r²SCAN run on In8AsPSb6 (Imm2), -0.75% uniaxial strain along [100] finished: lattice constant a = 9.006 Å, lattice parameter b = 9.089 Å, lattice parameter c = 12.90 Å, mass per unit volume = 5.518 g/cc, mean distance to the closest neighbouring atom = 2.721 Å, shortest Sb nearest-neighbour distance = 2.786 Å
r²SCAN run on TaNbAs2 (Imm2), +2.4% biaxial strain in the (100) plane, other dimensions held finished: E(ε) − E(0) = 22.90 meV atom⁻¹, average of the two in-plane principal stresses (tension taken as positive) = 8.483 GPa
revTPSS run on Pb2HfTiO6 (Pmm2) finished: calculated E_g (direct) = 2.436 eV
WC run on ordered SnZr0.5Ti0.5O3 (No. 160) finished: calculated electronic band gap = 2.03 eV
rVV10 run on PbSeO3 (P21/m), +1.6% biaxial strain in the (001) plane finished: mean atomic volume = 16.7 Å3/atom; vs experimental value: unstrained PbSeO3 (P21/m): volume 16.00 Å³/atom (diffraction)
PBE+D3(BJ) run on KAlTe2 (Amm2) finished: D(E) averaged from about 0.2 eV below to about 0.2 eV above E_F = 0.427 states/eV per atom, Fermi velocity averaged over the Fermi surface = 5.964 10⁵ m/s
PBE run on AlGa2P3 (No. 156) finished: calculated electronic band gap = 1.65 eV
PBE run on MgZnTe2 (P-4m2), +1% biaxial strain in the (001) plane finished: calculated E_g (direct) = 1.443 eV